Simulation summary

GeSi2O6 (C2/c) by PBEsol => volume per atom 14.3 Å³/atom
triclinic Ga7La8SbO24 (#2), non-spin-polarized by HSE06 => volume per atom 12.4 Å³/atom
tetragonal InCe2Ge2 (#127) by r²SCAN => volume per atom 25.1 Å³/atom; vs expt.: volume 25.06 Å³/atom (diffraction)
orthorhombic HgNa2Te2 (#72) by optB86b-vdW => magnetic moment per atom 0.00 Bohr magnetons per atom
monoclinic InAg3Cl8 (#12) by r²SCAN+rVV10 (remark: the magnetic order is undecided) => magnetic moment per atom 0.17 Bohr magnetons per atom
orthorhombic AlAuCa (#62) by r²SCAN => ρ 6.90 g/cm^3, energy relative to the most stable decomposition products -47 meV per atom, atomisation energy per atom 3.78 eV atom⁻¹, N(E_F) 0.32 per eV per atom
B32 ZnLi by r²SCAN => ρ 4.23 g/cm^3, energy relative to the most stable decomposition products -22 meV per atom, atomisation energy per atom 1.73 eV atom⁻¹, N(E_F) 0.29 per eV per atom
cubic Ga3Nb (#221) by r²SCAN => magnetic moment per atom 0.00 Bohr magnetons per atom
(0001)-oriented hexagonal Al2Pt3Y surface (#194), sites: 1 by RPA, on RPBE's structures => ΔE_F* (RPA) -2.77 eV
tetragonal GaTcSi (#107) by HSE06 => computed minimum vertical gap between the valence and conduction bands 1.64 eV, computed SOC-corrected band gap 0.99 eV
tetragonal AlCd2AgTe4 (#121), Mg in an interstitial position (Mg_i) by the study of a defect (r²SCAN+rVV10, against HSE06's band edges) => energy of formation of the defect with the Fermi energy at the gap centre, in the growth limit that favours it 2.00 eV, midgap interstitial formation energy E_form relative to the elemental phase 0.28 eV
(114)-oriented orthorhombic Ni4La3Si4 surface (#71) by PET-MAD, on structures that it relaxed and DFT didn't (remark: on (114), with the saddle 0.39 eV below the gas) => H2 dissociation barrier starting from the gas-phase molecule, with energies and relaxed structures from a machine-learned interatomic potential 0.00 eV
(102)-oriented tetragonal ZnYAsO surface (#129) by r²SCAN+rVV10 => EA (semi-local DFT) 2.65 eV, depth of the valence band maximum below the vacuum level in semilocal DFT 4.27 eV
Na3LiGa4Se6 (C2/m) by r²SCAN+rVV10 => shear modulus 22 GPa, E 55 GPa
orthorhombic tungsten ditelluride by r²SCAN+D4 => magnetic moment per atom 0.00 Bohr magnetons per atom
rhombohedral InHf6N (#148) by r²SCAN => incompressibility 131 GPa